DFT results

## InAlPAs in P3m1, (11-20)-oriented surface, film 6.1 angstroms in thickness
WC results
E_vac − E_VBM: 5.43 eV

## Ta3Nb3C2N in P3
DFT-PBEsol results
E_f: -0.77 eV per atom

## Ca3H2I4 in I4/mmm, (100) surface, 4.5 Å film
DFT-r2SCAN results
extent of the slab's atomic coordinates along the surface normal: 4.219 Å
shortest interatomic distance d_min: 2.045 Å

## OsRuAl4 in C2/m
DFT-HSE06 results
calculated maximum bandgap in the neighbourhood of the Fermi energy: 0.717 eV
calculated ε(lowest unoccupied) − ε(highest occupied): 0.717 eV

## Mg2GeSiO6 in R3, neutral missing Ge atom (v(Ge)), 40 atoms per supercell, pure elements as reference
vdW-DF2 results
remark: doubtful: it includes the strain energy of another functional's geometry
defect formation enthalpy ΔH_f: 8.24 eV

## ordered InP0.5Sb0.5 in P-4m2
DFT-r2SCAN results
remark: doubtful: the gap is so narrow that the bands may be crossed or inverted
calculated bandgap energy: 0.11 eV

## rock-salt zinc oxide in Fm-3m, (001)-oriented surface, film 6.4 angstroms in thickness
DFT-PBEsol results
specific surface energy: 0.76 J/m²

## lithium peroxide in P-62m
MS2 results
calculated maximum bandgap in the neighbourhood of the Fermi energy: 2.812 eV
calculated ε(lowest unoccupied) − ε(highest occupied): 2.812 eV
observed: LiO (P63/mmc): optical gap = 3.0 eV (powder, 295 K, UV/Vis diffuse reflectance)